Computed values

At the DFT (PBE) level, Ag3CuSn2(010) (#71) (8.4 Å slab) (remark: doubtful) shows a near-Fermi-level density of states (DOS, window half-width ≈ 0.2 eV) of 0.381 states/eV per atom.
According to SCAN, a (001) film of TaC (about 9 Å thick, with Ti for the outermost Ta) has a near-Fermi-level density of states (DOS, window half-width ≈ 0.2 eV) of 0.257 states/eV per atom.
According to DFT-LDA, LiGaGe (#186) (remark: doubtful) has a near-Fermi-level density of states (DOS, window half-width ≈ 0.2 eV) of 0.075 states/eV per atom.
In the lab, Ru2FeSn (Fm-3m) shows an ordered moment of 3.16 μB (for Fe, 15 K, neutron powder diffraction). According to DFT-LDA, Ru2FeSn (Fm-3m) has a near-Fermi-level density of states (DOS, window half-width ≈ 0.2 eV) of 0.845 states/eV per atom, an average Fermi velocity of 2.959 10⁵ m/s, a spin polarisation of the electronic states near the Fermi level of 38.27 % and a largest local magnetic moment (spin contribution) of 2.964 μ_B.
At the DFT (PBEsol) level, the (110) surface of B11 ZrAg (P4/nmm) (4.9 Å film) shows a near-Fermi-level density of states (DOS, window half-width ≈ 0.2 eV) of 1.099 states/eV per atom.
At the DFT (PBE) level, CuAuSn(001) (#139) (19.4 Å slab) shows a near-Fermi-level density of states (DOS, window half-width ≈ 0.2 eV) of 0.442 states/eV per atom.
According to DFT (PBEsol), rutile VO2(001) (#136) (5.6 Å slab) has a near-Fermi-level density of states (DOS, window half-width ≈ 0.2 eV) of 0.489 states/eV per atom, a spin polarisation of the electronic states near the Fermi level of 92.97 % and a largest local magnetic moment (spin contribution) of 1.096 μ_B.
According to PBE+D3(BJ), TiSnS2Se2 (Pm) has a near-Fermi-level density of states (DOS, window half-width ≈ 0.2 eV) of 0.236 states/eV per atom.
At the DFT (PBE) level, CoNi2Si6 (#139) shows a near-Fermi-level density of states (DOS, window half-width ≈ 0.2 eV) of 0.155 states/eV per atom.
According to DFT (PBEsol), omega-phase Ti has a near-Fermi-level density of states (DOS, window half-width ≈ 0.2 eV) of 0.963 states/eV per atom and an average Fermi velocity of 2.297 10⁵ m/s.
At the r2SCAN meta-GGA level, TaNbAsP (#44) shows a near-Fermi-level density of states (DOS, window half-width ≈ 0.2 eV) of 0.129 states/eV per atom.
According to PBE+D3(BJ), a 2D form of TiSSe (#156) (2L) has a near-Fermi-level density of states (DOS, window half-width ≈ 0.2 eV) of 0.245 states/eV per atom.
At the DFT (PBE) level, RuCuAl2(110) (#67) (6.4 Å slab) shows a near-Fermi-level density of states (DOS, window half-width ≈ 0.2 eV) of 0.506 states/eV per atom.
At the WC level, TiMo5(100) (#10) (11.0 Å slab) shows a near-Fermi-level density of states (DOS, window half-width ≈ 0.2 eV) of 0.914 states/eV per atom.
At the DFT-LDA level, TiSiGe(100) (#43) (4.9 Å slab) shows a near-Fermi-level density of states (DOS, window half-width ≈ 0.2 eV) of 0.510 states/eV per atom.
At the DFT (PBE) level, the (001) surface of ZrTi2N3 (Immm) (4.6 Å film) shows a near-Fermi-level density of states (DOS, window half-width ≈ 0.2 eV) of 0.541 states/eV per atom.
At the PBE+D3 level, tetragonal SrSi2(110) (7.8 Å slab) shows a near-Fermi-level density of states (DOS, window half-width ≈ 0.2 eV) of 0.446 states/eV per atom.
According to DFT (PBEsol), CoFe(11-20) (#187) (7.4 Å slab) (remark: doubtful) has a near-Fermi-level density of states (DOS, window half-width ≈ 0.2 eV) of 2.571 states/eV per atom.
At the r2SCAN meta-GGA level, AlB2-type MoB2 shows a near-Fermi-level density of states (DOS, window half-width ≈ 0.2 eV) of 0.478 states/eV per atom and an average Fermi velocity of 6.657 10⁵ m/s.
At the DFT-LDA level, a 2D form of Nb5S8 (#12) (2L) shows a near-Fermi-level density of states (DOS, window half-width ≈ 0.2 eV) of 0.338 states/eV per atom.
At the DFT (PBEsol) level, Mn2Cu3 (#12) shows a near-Fermi-level density of states (DOS, window half-width ≈ 0.2 eV) of 0.743 states/eV per atom, a spin polarisation of the electronic states near the Fermi level of -27.12 % and a largest local magnetic moment (spin contribution) of 3.030 μ_B.
According to WC, B2 GaCo(110) (#221) (16.3 Å slab) has a near-Fermi-level density of states (DOS, window half-width ≈ 0.2 eV) of 0.612 states/eV per atom.
At the DFT-LDA level, Ag2PdSn(100) (#59) (7.0 Å slab) shows a near-Fermi-level density of states (DOS, window half-width ≈ 0.2 eV) of 0.407 states/eV per atom.
According to DFT (PBE), B19 WIr(001) (#51) (9.7 Å slab) has a near-Fermi-level density of states (DOS, window half-width ≈ 0.2 eV) of 0.857 states/eV per atom.
According to r2SCAN meta-GGA, Pt3Hg(111) (#221) (11.6 Å slab) has a near-Fermi-level density of states (DOS, window half-width ≈ 0.2 eV) of 0.957 states/eV per atom.
According to r2SCAN meta-GGA, CrB-type CaSi(001) (3.9 Å slab) has a near-Fermi-level density of states (DOS, window half-width ≈ 0.2 eV) of 1.150 states/eV per atom.
At the DFT-LDA level, Ta2AsP (#44) shows a near-Fermi-level density of states (DOS, window half-width ≈ 0.2 eV) of 0.137 states/eV per atom.
At the DFT-LDA level, SrCuZnGe2(100) (#119) (6.3 Å slab) (remark: doubtful) shows a near-Fermi-level density of states (DOS, window half-width ≈ 0.2 eV) of 0.456 states/eV per atom.
According to PW91, CuO(101) (#131) (7.7 Å slab) has a near-Fermi-level density of states (DOS, window half-width ≈ 0.2 eV) of 0.701 states/eV per atom.
At the DFT-LDA level, the (001) surface of RuO2 (P42/mnm) (4.6 Å film) shows a near-Fermi-level density of states (DOS, window half-width ≈ 0.2 eV) of 0.740 states/eV per atom.
At the PW91 level, the (100) surface of Ni2GeSi (P21) (14.0 Å film) shows a near-Fermi-level density of states (DOS, window half-width ≈ 0.2 eV) of 0.425 states/eV per atom.
At the DFT-LDA level, AlCu(110) (#123) (6.0 Å slab) shows a near-Fermi-level density of states (DOS, window half-width ≈ 0.2 eV) of 0.355 states/eV per atom.